{"formula": "C12H11Cl3CoN6", "sg": "P-1", "case": "under 1 GPa", "xc": "rVV10", "lowest zone-center optical phonon frequency (negative if imaginary) [cm-1]": 16.80}
{"formula": "elpasolite CrKCs2F6", "xc": "LDA+U", "magnetization M [μB/atom]": 0.3}
{"formula": "NaP3O8", "sg": "C2/m", "xc": "MACE-MPA-0 (machine-learned potential)", "mean atomic volume [Å³ per atom]": 12}
{"formula": "GeBiSe", "sg": "C2/m", "xc": "mTASK", "calculated direct gap Eg,dir [eV]": 0.827}
{"formula": "AlCsSe2", "sg": "C2/c", "xc": "r²SCAN", "remark": "doubtful: two programs disagree under PBEsol", "electron effective mass m* [m₀]": 0.29}
{"formula": "Al2GaB2Sb5", "sg": "R3m", "case": "under 6 GPa", "xc": "MACE-MPA-0 (machine-learned potential)", "mean atomic volume [Å³ per atom]": 23}
{"formula": "In7AlSb8", "sg": "Amm2", "case": "-2% uniaxial strain along [010]", "xc": "r²SCAN", "mean atomic volume [Å³ per atom]": 34}
{"formula": "Ag2CaSi2", "sg": "I4/mmm", "case": "+1.2% isotropic strain within the (100) plane", "xc": "r²SCAN", "unit-cell parameter c [angstrom]": 10.67, "crystallographic density Dx [g cm⁻³]": 5.358, "⟨dNN⟩ [angstrom]": 2.604, "minimum first-shell distance around Ag [angstrom]": 2.607, "longest Ag bond length in the first coordination shell [angstrom]": 2.627, "perpendicular strain ε⊥ along the (100) normal [%]": -0.840}
{"formula": "ordered Ti0.8Zr0.2Fe", "sg": "P4/mmm", "case": "under 6 GPa", "xc": "HSE", "mean atomic volume [Å³ per atom]": 13}
{"formula": "lithium selenogallate (LiGaSe2)", "sg": "I-42d", "experiment": "a = 5.861, c = 10.728 Å (powder X-ray diffraction); LiGaSe2 (Pna21): density = 4.24 g/cm³ (single crystal, calculated from X-ray cell)", "xc": "HSE", "crystallographic density Dx [g cm⁻³]": 4.165, "⟨dNN⟩ [angstrom]": 2.449, "unit-cell edge length a [angstrom]": 5.866, "unit-cell parameter c [angstrom]": 10.87, "⟨d⟩ from the Ga site to its 4 NNs [angstrom]": 2.416}
{"formula": "ordered Y2Se0.5Te2.5", "sg": "C2/m", "xc": "DFT-LDA", "N(E) within ~0.2 eV of EF [states/eV per atom]": 0.165}
{"formula": "Au2PbBaAs2", "sg": "P-3m1", "xc": "AM05", "formation enthalpy [eV atom⁻¹]": -0.5}
{"formula": "Fe3CrSe4", "sg": "P-43m", "xc": "GGA-PBEsol", "remark": "doubtful", "crystallographic density Dx [g cm⁻³]": 5.619, "⟨dNN⟩ [angstrom]": 2.351, "unit-cell edge length a [angstrom]": 5.409, "⟨d⟩ from the Se site to its 4 NNs [angstrom]": 2.353}
{"formula": "silver hexafluoroantimonate(V) (AgSbF6)", "sg": "Fm-3m", "xc": "HSE", "remark": "doubtful: it includes the strain energy of another functional's geometry", "formation enthalpy [eV atom⁻¹]": -2.1}
{"formula": "wurtzite-derived beryllium silicon nitride", "xc": "HSE06@PBE", "calculated Eg [eV]": 6.6}
{"formula": "AuCuK2Cl6", "sg": "I4/mmm", "case": "+1% isotropic strain within the (001) plane", "xc": "SevenNet-0 (machine-learned potential)", "mean atomic volume [Å³ per atom]": 27}
{"formula": "AsOF", "sg": "Cc", "case": "under 4 GPa", "xc": "HSE06+D3", "remark": "doubtful", "directional harmonic mean hole mass ⟨1/mh*⟩⁻¹ [m₀]": 1.659}
{"formula": "Pd3Se2", "sg": "Cmcm", "xc": "GGA-PBEsol", "N(E) within ~0.2 eV of EF [states/eV per atom]": 0.600}
{"formula": "AlGaCu2O2Se2", "sg": "C2", "xc": "HSE", "remark": "doubtful", "calculated Eg [eV]": 0.5}
{"formula": "Ba5N2SeS", "sg": "Cm", "xc": "GLLB-SC", "remark": "doubtful", "directional harmonic mean hole mass ⟨1/mh*⟩⁻¹ [m₀]": 2.130}
{"formula": "BiSF", "sg": "P4/nmm", "xc": "r²SCAN", "calculated Eg [eV]": 1.9}
{"formula": "Zr3HfSi2C6", "sg": "P3m1", "xc": "PET-MAD-S 1.6 (machine-learned potential)", "formation enthalpy [eV atom⁻¹]": -0.2}
{"formula": "GaCoOsZr", "sg": "F-43m", "xc": "DFT-LDA", "formation enthalpy [eV atom⁻¹]": -0.4}
{"formula": "LaSrPSe", "sg": "R3m", "xc": "MACE-MPA-0+D3(BJ) (machine-learned potential)", "incompressibility [GPa]": 56}
{"formula": "BeCdPb2Te4", "sg": "P3m1", "xc": "r2SCAN+rVV10", "mean atomic volume [Å³ per atom]": 36}
{"formula": "Zn3STe2", "sg": "C222", "case": "-2.25% isotropic strain within the (001) plane", "xc": "MACE-MPA-0 (machine-learned potential)", "mean atomic volume [Å³ per atom]": 23}
{"formula": "BiAuO2", "sg": "C2/m", "xc": "DFT-LDA", "remark": "doubtful: it includes the strain energy of another functional's geometry", "formation enthalpy [eV atom⁻¹]": -0.9}
{"formula": "Mn2GeBr6", "sg": "C2/m", "xc": "r²SCAN", "directional harmonic mean hole mass ⟨1/mh*⟩⁻¹ [m₀]": 1.140, "largest atomic spin magnetic moment [Bohr magnetons]": 4.509}
{"formula": "CuPt4Ni3", "sg": "P4/mmm", "xc": "r²SCAN", "crystallographic density Dx [g cm⁻³]": 16.02, "⟨dNN⟩ [angstrom]": 2.615, "unit-cell edge length a [angstrom]": 2.724, "unit-cell parameter c [angstrom]": 14.26, "⟨d⟩ from the Ni site to its 12 NNs [angstrom]": 2.650}
{"formula": "GaNiPdMn", "sg": "I-4m2", "case": "-1% isotropic strain within the (001) plane", "xc": "PET-OMat-S (machine-learned potential)", "energy difference ΔE with respect to the unstrained lattice [meV/atom]": 1.034, "mean in-plane normal stress in the tension-positive convention [GPa]": -1.262}
{"formula": "Sr4CuAuAs2", "sg": "P4/mmm", "case": "P4/mmm order with 33% unlike pairs", "xc": "HSE", "remark": "doubtful", "N(E) within ~0.4 eV of EF [states/eV per atom]": 0.291}
{"formula": "NiCe", "sg": "Cmcm", "xc": "HSE", "N(E) within ~0.2 eV of EF [states/eV per atom]": 0.644, "average vF [10⁵ m/s]": 2.924}